Calculated properties

hexagonal AlP in P63mc, No. 186, (10-10)-oriented surface by r²SCAN+rVV10 → surface formation energy 1.3 J/m²
orthorhombic Fe3O5 in Ima2, No. 46 by r²SCAN → mean atomic volume 12 Å³/atom
hexagonal KZnN in P63/mmc, No. 194, (11-20)-oriented surface by r²SCAN → surface formation energy 0.3 J/m²
cubic Tl2GaTi(AsO4)3 in P213, No. 198, temperature: 300 by Boltzmann equation in r²SCAN → BTE-calculated mean phonon thermal conductivity κph at 300 K using the r²SCAN functional 0.99 W m⁻¹ K⁻¹, smallest principal value of the lattice thermal conductivity tensor at 300 K from the Boltzmann transport equation with r²SCAN 0.99 W m⁻¹ K⁻¹, ratio of maximum to minimum directional lattice thermal conductivity at 300 K from the Boltzmann transport equation with the r2SCAN functional 1.00, mean relative phonon linewidth at 300 K (r2SCAN) 5.8 %, r2SCAN coherence fraction κC/(κP + κC) at 300 K 79 %
orthorhombic YNbO3 in Pca21, No. 29 by r²SCAN with independent particles and HSE06's gap, at 589 nm → double refraction at 589 nm (if that is longer than the direct-gap wavelength) 1.172, real part of the refractive index at 589 nm (provided the direct gap exceeds the photon energy) 2.88
rhombohedral Ca2La2TeSe3 in R-3m, No. 166 by r²SCAN+rVV10 → magnetic moment per atom 0.0 μB per atom
orthorhombic BiNb3SbTe5 in Fmm2, No. 42 by r²SCAN+rVV10 → mean atomic volume 24 Å³/atom
Mg4Pt3H5 in I4mm by r²SCAN → bulk modulus B 95 GPa
CaLu2Be2As4 in R-3m, temperature: 300 by Boltzmann equation in PET-MAD, on a structure that the potential relaxed and DFT didn't → proportion of lattice thermal conductivity due to interband phonon tunnelling at 300 K (Boltzmann transport, machine-learned interatomic potential) 0.84 %, MLIP-BTE ratio of four-phonon to total scattering for heat-conducting modes at T = 300 K 8.0 %, MLIP-BTE mean free path Λ50 at 50% thermal conductivity accumulation at 300 K 40.4 nm, lattice thermal conductivity κa at 300 K (Boltzmann transport, ML potential) 11.54 W m⁻¹ K⁻¹, bb component of the lattice thermal conductivity tensor at 300 K (BTE with MLIP force constants) 11.54 W m⁻¹ K⁻¹, κph ∥ c (300 K, BTE, ML potential) 6.10 W m⁻¹ K⁻¹
rhombohedral TlInSe2 in R-3m, No. 166, temperature: 300 by r²SCAN+rVV10 → lattice thermal conductivity κL in the c direction at 300 K from the phonon BTE with the r2SCAN functional 0.82 W m⁻¹ K⁻¹
orthorhombic Y2Ti3O9 in P212121, No. 19 by an optimally tuned hybrid (PBE-based, with a spin-orbit correction) → theoretical Eg^dir − Eg (optimally tuned hybrid) 0.04 eV
orthorhombic ReRuP in Pnma, No. 62 by r²SCAN → mass density 13.33 g/cm^3, energy above the convex hull of competing phases 76 meV atom⁻¹, cohesive energy per atom 6.09 eV/atom, DOS at EF 0.18 per eV per atom
trigonal LiMgO in P-3m1, No. 164, (0001)-oriented surface by r²SCAN → surface formation energy 0.3 J/m²
monoclinic CaTm3HO2F6 in P21/m, No. 11 by r²SCAN (remark: 4f levels left out) → theoretical band gap 4.9 eV
InBr3 in P-3 by r²SCAN → mean atomic volume 30 Å³/atom; vs experimental value: InBr3 (C2/m): volume 30.33 Å³/atom (diffraction)
Nb2V3Al in R-3m by GGA-PBEsol → bulk modulus B 183 GPa
trigonal PbSi2O6 in P-31m, No. 162 by G0W0@r²SCAN, before the exciton → one-shot GW bandgap before subtracting the exciton binding energy 3.27 eV
Ag3Cu8AuO6 in C2/m by AMSET without the carriers' screening of phonons (r²SCAN's bands fitted to HSE06's, with spin-orbit coupling) → n-type carrier mobility at 600 K computed with AMSET 8 cm2/V·s, AMSET-calculated power factor (PF) at 600 K, maximised over electron concentration 6.7 μW/(cm K²), Seebeck coefficient calculated with AMSET at 600 K and an electron concentration of 10¹⁹ cm⁻³ -427 μV K⁻¹, maximum figure of merit zT under electron doping at 600 K using an assumed lattice thermal conductivity 0.33, electron mobility μe at 600 K along the second-highest-mobility axis (AMSET) 6 cm2/V·s, Fröhlich scattering rate for electrons in the pristine material at 600 K 143.9 per ps
cubic CaTe2 in Pa-3, No. 205 by r²SCAN+rVV10 → elastic shear modulus 12 GPa, modulus of elasticity in tension 33 GPa
cubic Gd3Al5O12 in Ia-3d, No. 230 by r²SCAN (remark: the magnetic order is undecided) → maximum local magnetic moment 6.87 Bohr magnetons, magnetic polarization J 0.00 T, FM stabilisation energy against the most favourable competing order -1 meV per magnetic atom
Y2BiO2 in I4/mmm by r²SCAN → elastic shear modulus 36 GPa, modulus of elasticity in tension 94 GPa
monoclinic BiRuTe in P21/c, No. 14, temperature: 600, bands: hse06, carriers: holes, doping: 19 by AMSET without the carriers' screening of phonons (r²SCAN's bands fitted to HSE06's, with spin-orbit coupling) → p-type Seebeck coefficient S (10¹⁹ cm⁻³, 600 K, AMSET) 397 μV K⁻¹, maximum p-type power factor at 600 K from AMSET 39.4 μW/(cm K²), maximum p-type power factor along the best axis at 600 K from AMSET 43.5 μW/(cm K²), AMSET peak σS² along the most favorable axis divided by σS² along the least favorable axis at equal p-type doping and 600 K 1.3, peak p-type ZT at 600 K with an assumed lattice thermal conductivity 1.27
Ba2C3 in I-43d by r²SCAN → smallest principal plasma frequency ħω_p 1.17 eV, ratio of the second-largest to the largest principal plasma energy 1, solar absorptivity of a planar surface 63 %, visible light transmission (VLT) at 10 nm film thickness 92 %, localised surface plasmon Q factor (−ε1/ε2) for 633 nm light 0.60, reflectivity R(λ = 633 nm) 34 %
ZnAl2SiN4 in Pmn21 by r²SCAN → mass density 4.08 g/cm^3, energy above the convex hull of competing phases -6 meV atom⁻¹, cohesive energy per atom 5.36 eV/atom